formula, space group, case, method, remark, result, lab value
TaSrNO2, P4mm, "neutral Sr-site vacancy (V_Sr), calculated in a cell of 30 atoms", DD-RSH-CAM, -, computed maximum bandgap in the neighbourhood of the Fermi energy 1.639 eV; computed energy gap between occupied and unoccupied states 0.830 eV; maximum atom-resolved spin moment 0.618 μ_B, "undoped TaSrNO2 (alloy, I4/mcm): band gap = 2.16 eV (diffuse reflectance)"
MgZr9In2, P4/mmm, "Al substituting for Mg, 1 in 4", r2SCAN, -, density of electronic states g(E) within roughly 0.4 eV on either side of the Fermi level 0.879 states/eV per atom, -
Lu2Te3 (lutetium sesquitelluride), R-3, -, PBEsol, -, computed maximum bandgap in the neighbourhood of the Fermi energy 0.646 eV; computed energy gap between occupied and unoccupied states 0.646 eV, -
U3FePt2Ga3, P-6, -, PBEsol+SOC, doubtful, magnetic moment 0.41 μB per atom, -
Sn (elemental tin), P43212, -, SCAN0, doubtful, median photon energy hν for optical transitions 2.562 eV, -
NbSmNaKO5, P4/nmm, -, PBEsol+SOC, doubtful, maximum atom-resolved spin moment 4.947 μ_B; largest orbital moment magnitude on any atom 1.756 μ_B, -
RuMn2Nb3, P4/mmm, -, MS0, -, density of electronic states g(E) within roughly 0.4 eV on either side of the Fermi level 0.582 states/eV per atom, -
Cd2Si2PAs3, C2, "substitutional Au impurity at the Cd site (Au_Cd), 1 in every 8 substituted", HSE06, -, computed maximum bandgap in the neighbourhood of the Fermi energy 1.380 eV; computed energy gap between occupied and unoccupied states 0.000 eV, -